Computed values

Ga2AlN3 (space group Cm, monoclinic)
functional: r²SCAN
calculated minimum direct band gap: 3.054 eV
measured: Ga2AlN3 (alloy, P63mc): band gap = 4.09 eV (film, photoluminescence peak)

MgCo5F12 (space group Cmmm)
functional: PBE+U
length of lattice vector a: 6.706 angstrom
unit-cell parameter b: 6.710 angstrom
lattice parameter c: 9.544 angstrom

wolframite-type ScTaO4, -4.5% equibiaxial strain in (001)
functional: BLYP
cell volume per atom: 12 Å³ per atom

Al6P2As3Sb (space group Cm, monoclinic)
functional: PBE
electron band mass: 0.33 m0

ordered GaP0.4As0.6 (space group I-4m2, tetragonal)
functional: PBE
hole effective mass (harmonic mean over directions): 0.152 m0

YSc2N3 (space group P4/mmm, tetragonal), -0.75% equibiaxial strain in (100)
functional: HSE06
calculated minimum direct band gap: 0.853 eV

anti-K2NiF4-type Sr4Sb2O
functional: MACE-MPA-0 (machine-learned potential)
B0: 41 GPa

BaFe2ZrO6 (space group R3, rhombohedral)
functional: PBEsol
cell volume per atom: 12 Å³ per atom

ordered Ga0.5Al0.5Sb (space group P3m1, trigonal)
functional: GLLB-SC
calculated minimum direct band gap: 0.487 eV

Ba2PCl (space group R-3m, rhombohedral), ε = +1.6% along [11-20], all other strain components zero
functional: PBEsol
strain energy: 1.432 meV per atom
uniaxial stress σ (positive in tension): 0.926 GPa

Hf3VN4 (space group Imm2, orthorhombic)
functional: TPSS
average DOS within approximately ±0.2 eV of the Fermi level: 0.426 states/eV per atom

Cs2AgSbI6 (space group P4/mmm, tetragonal), P = 6 GPa
functional: PBE
length of lattice vector a: 5.684 angstrom
lattice parameter c: 11.35 angstrom
ρ: 5.692 g/cm³
⟨dNN⟩: 3.035 angstrom

InLaNb2O7 (space group I-4m2, tetragonal)
functional: HSEsol
calculated bandgap energy: 0.9 eV

cubic CsSnBr3, -2% axial strain in the [110] direction
functional: WC
electron band mass: 0.12 m0

ordered Sc0.25Al0.25Ga0.5N (space group R3m, rhombohedral)
functional: MACE-MPA-0 (machine-learned potential)
stiffness matrix element C44: 101.4 GPa
Poisson's ratio (Hill): 0.273
speed of sound (longitudinal, polycrystalline): 8.129 km s⁻¹
transverse elastic wave velocity in the polycrystal: 4.544 km s⁻¹
Debye temperature derived from elastic moduli: 703.1 K

Fe4BiP (space group P4mm)
functional: SevenNet-0 (machine-learned potential)
max. Γ phonon freq. (computed cell): 343.0 cm^-1

scheelite-type ZrGeO4
functional: MACE-MPA-0+D3(BJ) (machine-learned potential)
cell volume per atom: 11 Å³ per atom
measured: volume = 10.41 Å³/atom (diffraction)

WN (space group P63/mmc), +1.5% biaxial strain in the (0001) plane
functional: PBE
cell volume per atom: 10 Å³ per atom
measured: unstrained WN (P-6m2): volume = 10.23 Å³/atom (diffraction)

L21 MnCu2Al
functional: LDA
calculated bandgap energy: 0.0 eV
measured: band gap = 0 eV (Heusler, metallic, no gap)

ordered W0.25Mo0.75SSe (space group P3m1, trigonal), under +5.4% shear between [11-20] and [1-100]
functional: PBE+D3(BJ)
remark: doubtful: the gap is so narrow that the bands may be inverted
hole effective mass (harmonic mean over directions): 1.159 m0

Pt2Ru2GeSi3 (space group Pm), -1.5% biaxial strain in the (001) plane
functional: r²SCAN
strain energy: 7.035 meV per atom
average in-plane stress (tensile positive): -5.237 GPa

NaCrSSe (space group R3m, rhombohedral)
functional: PET-OMat-S (machine-learned potential)
cell volume per atom: 20 Å³ per atom

ordered W0.75Mo0.25 (space group P2/m, monoclinic), +0.75% axial strain in the [100] direction
functional: TPSS
calculated bandgap energy: 0.0 eV

Li2NiAs2 (space group Cmcm, orthorhombic)
functional: PBE
average DOS within approximately ±0.2 eV of the Fermi level: 0.257 states/eV per atom

Ti2Se3S3, sheet
functional: r2SCANh
remark: doubtful: the step to a band edge, which was taken from another method's bands, may not hold here
E_vac − E_CBM: 4.8 eV

ordered Cd0.5Hg0.5Te (space group P3m1, trigonal), P = 1.5 GPa
functional: revPBE+U
calculated bandgap energy: 0.0 eV

Ru3Pt (space group Pm-3m, cubic)
functional: r²SCAN
average DOS within approximately ±0.2 eV of the Fermi level: 0.943 states/eV per atom
Fermi velocity averaged over the Fermi surface: 6.405 10⁵ m/s

hexagonal La2O3 (space group P-3m1, trigonal)
functional: PBE
cell volume per atom: 17 Å³ per atom
measured: La2O3 (Ia-3): volume = 18.62 Å³/atom (diffraction)

Sc2Ge2O5 (space group P-3m1, trigonal)
functional: PBE
remark: doubtful: it includes the strain energy of another functional's geometry
E_form: -2.1 eV/atom

TaNbCN (space group Pmn21, orthorhombic)
functional: PBE
cell volume per atom: 11 Å³ per atom

CdZn3O4 (space group R3m), -0.75% biaxial strain in the (0001) plane
functional: MACE-MPA-0+D3(BJ) (machine-learned potential)
strain energy: 0.865 meV per atom
average in-plane stress (tensile positive): -1.421 GPa

Be2ZnF6 (space group C222, orthorhombic)
functional: PBEsol
cell volume per atom: 15 Å³ per atom